DFT results

- kesterite Cu2ZnSnSe4 (I-4): vdW-DF3-opt1 calculated band gap 0.00 eV [measured: band gap 1.0 eV]
- ordered W0.75Mo0.25Ta2 (Immm, No. 71), at a pressure of 16 GPa: DFT-HSE06 calculated band gap 0.00 eV
- Ga5Al2SbAs6 (R3m, No. 160), +3% axial strain along [11-20] at fixed cross-section: HISS+SOC calculated band gap 0.58 eV
- TaPtSe3Te (Cm), -1.2% biaxial strain in the (100) plane: HSE06+D3(BJ) calculated band gap 0.00 eV